Within PBE0, trigonal ZnCd3STe3 [P3m1] is found to have a calculated energy gap of 1.5 eV.

orthorhombic TaSi5Ge6 [C222] was studied in PET-OMat-S (machine-learned potential), where its volume equals 23 A^3/atom.

monoclinic Al3BNP3 [Cm] (-2% (010) biaxial strain) was studied in revM06, where its calculated energy gap equals 2.4 eV.

CdI2-type hafnium(IV) selenide was studied in HSE06, where its calculated smallest valence-to-conduction band gap at the same k-point equals 2.243 eV. Experimentally, HfSe2 (P-3m1) has a smallest direct gap of 2.02 eV (1T, reflectivity).

monoclinic Mg2Ir2Ga3 [C2/m] was studied in r²SCAN, where its formation energy per atom equals -0.5 eV atom⁻¹.

D019 WCo3 [P63/mmc] (+1.6% (10-10) biaxial strain) was studied in HSE06 (remark: doubtful), where its strain energy equals 3.288 meV per atom and its average in-plane stress (σxx + σyy)/2 (tensile > 0) equals -0.131 GPa.

cubic TiNi2 [Fd-3m] was studied in EAM (force field), where its isotropic shear modulus μ (Hill approximation) equals 67.16 GPa, its polycrystalline Young's modulus (Hill) equals 174.3 GPa, its elastic constant C11 equals 217.2 GPa, its elastic constant C12 equals 106.9 GPa, its elastic constant C44 equals 76.61 GPa and its polycrystalline Poisson's ratio ν (Hill average) equals 0.298.

cubic Mg6TiO8 [Fm-3m] was studied in PBEsol, where its volume equals 10 A^3/atom.

orthorhombic PdSi4 [Ccce] was studied in PBEsol (remark: doubtful), where its density of electronic states g(E) within roughly 0.2 eV on either side of the Fermi level equals 0.193 states/eV per atom.

Within PBEsol, trigonal SrZrP2O8 [P-3m1] is found to have a formation energy per atom of -2.9 eV atom⁻¹.

Within r²SCAN, monoclinic Cu2CdGeS3Se [Cm] is found to have a formation energy per atom of -0.5 eV atom⁻¹.

Within HSE03, orthorhombic Hf3Zr2MnGaSb2 [Amm2] (spins antiparallel between neighbouring (001) planes) is found to have a magnetic moment of 0.0 μ_B/atom.

monoclinic SnBiTe3 [P21/m] was studied in r²SCAN+rVV10 (remark: doubtful), where its density of electronic states g(E) within roughly 0.2 eV on either side of the Fermi level equals 0.498 states/eV per atom.

triclinic C12H10I2CdN2O4 [P-1] was studied in HSE06+D3, where its calculated smallest valence-to-conduction band gap at the same k-point equals 2.666 eV.

K2NiF4-type distrontium stannate [I4/mmm] was studied in GLLB-SC, where its calculated energy gap equals 5.6 eV. Experiment gives Sr2SnO4 (Cmce) an optical gap of 4.6 eV (roughly, at an unstated temperature, by optical absorption).

Within PET-MAD-S 1.6 (machine-learned potential), AuSbTe2 [Cmmm] is found to have a minimum optical phonon frequency ω_min at the Γ point (imaginary modes negative) of 60.03 1/cm.